Simulation summary

Al6PAs2Sb3 [No. 156] by PET-OMat-S (machine-learned potential) => lowest ω_opt(Γ) (< 0 if imaginary) 36.15 cm-1
Na2AgI3 [No. 164], (0001) in-plane biaxial strain of +0.8% by DFT-PBEsol => lowest ω_opt(Γ) (< 0 if imaginary) 40.26 cm-1
ZrRu3C [Pm-3m] by DFT-PBEsol => lowest ω_opt(Γ) (< 0 if imaginary) 164.3 cm-1
CrAl2N3 [No. 59], cell parameters taken from TiAl2N3 by DFT-PBEsol (remark: doubtful) => D(E) averaged from about 0.4 eV below to about 0.4 eV above E_F 0.293 states/eV per atom, spin polarization P close to the Fermi level 50.86 %
Sn3GeO8 [Cmmm], -3% uniaxial strain along [001] by revPBE => calculated bandgap 0.86 eV
Sc6TeSe5 [No. 156] by PBE+D3(BJ) => formation energy -1.42 eV/atom
NbIr3 [No. 221], P = 7.5 GPa by PET-OMAD-S (machine-learned potential) => polycrystalline longitudinal sound velocity 5.616 km/s, polycrystalline transverse sound velocity 3.271 km/s, Debye temperature (elastic) 445.2 K
Co2RhNiP2 [P-62m], at 5 GPa by DFT-PBE => total magnetic moment per atom 0.09 Bohr magnetons per atom
MoCo3Ge4 [No. 146] by DFT-PBE => D(E) averaged from about 0.2 eV below to about 0.2 eV above E_F 0.760 states/eV per atom, spin polarization P close to the Fermi level -14.49 %, largest atomic spin magnetic moment 0.536 μB
L10 NiFe [P4/mmm], -1% biaxial strain in the (001) plane by DFT-r2SCAN => total magnetic moment per atom 1.69 Bohr magnetons per atom [expt.: unstrained Fe0.5Ni0.5 (alloy, Fm-3m): saturation moment per atom 1.65 μB (magnetisation)]
BaSrTi2O6 [No. 225], uniaxial strain ∥ [110]: +0.5% by PET-OMAD-S (machine-learned potential) => volume per atom 12.2 Å3/atom
SnWS5 [No. 5], [010]–[100] shear strain: +3% by HSE06@PBE (remark: doubtful: the cells may differ in a second way, such as a distortion that only some of them made, so their differences needn't come from the stated change) => calculated E_g^dir 1.139 eV
GeSi3 [No. 115], (100) in-plane biaxial strain of +3% by DFT-PBE => total energy per atom referenced to zero strain 21.45 meV per atom, average in-plane normal stress (+ tensile, − compressive) 5.171 GPa
Cd4SeTe3 [No. 121] by DFT-r2SCAN => CBM effective mass 0.09 m0
VNi3Te8, sheet by DFT-PBEsol (remark: not the ground state) => D(E) averaged from about 0.2 eV below to about 0.2 eV above E_F 0.680 states/eV per atom, spin polarization P close to the Fermi level 14.34 %, largest atomic spin magnetic moment 0.796 μB
bcc Fe [No. 229] by DFT-PBE => total magnetic moment per atom 2.17 Bohr magnetons per atom [expt.: saturation moment per atom 2.2 μB (bcc, 0 K)]
chalcopyrite LiInTe2 [No. 122] by DFT-PBE => lowest ω_opt(Γ) (< 0 if imaginary) 42.88 cm-1
Hf3CN2 [No. 11] by SCAN => D(E) averaged from about 0.4 eV below to about 0.4 eV above E_F 0.244 states/eV per atom
SnMoO4 [No. 65] by DFT (LDA) (remark: doubtful: it includes the strain energy of another functional's geometry) => formation energy -1.86 eV/atom
Tl3AsS3 [No. 160], P = 0.5 GPa by GLLB-SC => CBM effective mass 0.36 m0
AgNiCuBi [P3m1], on the lattice of AgAuCuBi by RPBE => calculated bandgap 0.00 eV
Cu3Au-type Ni3Mn by DFT-PBE => D_calc 8.461 g/cm³, mean nearest-neighbour (NN) spacing 2.521 Å, a-axis lattice constant 3.566 Å, mean bond length between the Mn site and its 12 nearest neighbours 2.521 Å [expt.: a = 3.58 Å (cP4)]
defect chalcopyrite MnGa2S4, ferromagnetic order by DFT-PBE (remark: doubtful: it includes the strain energy of another functional's geometry) => formation energy -0.70 eV/atom
TaW3N4 [No. 38], under biaxial strain of +2% in the (001) plane, other dimensions fixed by DFT-PBE => calculated bandgap 0.00 eV
Ti2SiGe [No. 187] by DFT-PBEsol => lowest ω_opt(Γ) (< 0 if imaginary) 179.3 cm-1
FeB-type TiSi [Pnma], -1.6% uniaxial strain along [010] by DFT-PBEsol => D(E) averaged from about 0.2 eV below to about 0.2 eV above E_F 0.310 states/eV per atom, total energy per atom referenced to zero strain 2.902 meV per atom, σ_uniaxial (tensile > 0) -3.548 GPa
TiIrO4 [Cmmm], +1.5% uniaxial strain along [001] by DFT-r2SCAN => D(E) averaged from about 0.2 eV below to about 0.2 eV above E_F 0.375 states/eV per atom
ErGa3 [No. 221], P = 5 GPa by DFT-PBEsol => a-axis lattice constant 4.079 Å, D_calc 9.210 g/cm³, mean nearest-neighbour (NN) spacing 2.884 Å, shortest center-to-vertex distance in the Ga coordination polyhedron 2.884 Å, largest Ga–ligand distance in the first coordination shell 2.884 Å, volume strain ε_V -5.985 % [expt.: ErGa3 (Pm-3m) at ambient pressure: a = 4.211 Å (diffraction)]
Ge8Si7C [No. 8] by DFT-PBE => D(E) averaged from about 0.4 eV below to about 0.4 eV above E_F 0.074 states/eV per atom
Cd3Ag3AsP2 [No. 174] by DFT-PBEsol => formation energy 0.11 eV/atom
Ge2SSe, two-dimensional (2D) nanosheet by PET-OMat-S (machine-learned potential) (remark: doubtful: it relaxed to a cell whose proportions differ from the given one's by over 8%) => average in-plane Young's modulus of the sheet 21.42 N/m
W2V2Se7Te [P3m1] by PBE+D3(BJ) => calculated bandgap 0.00 eV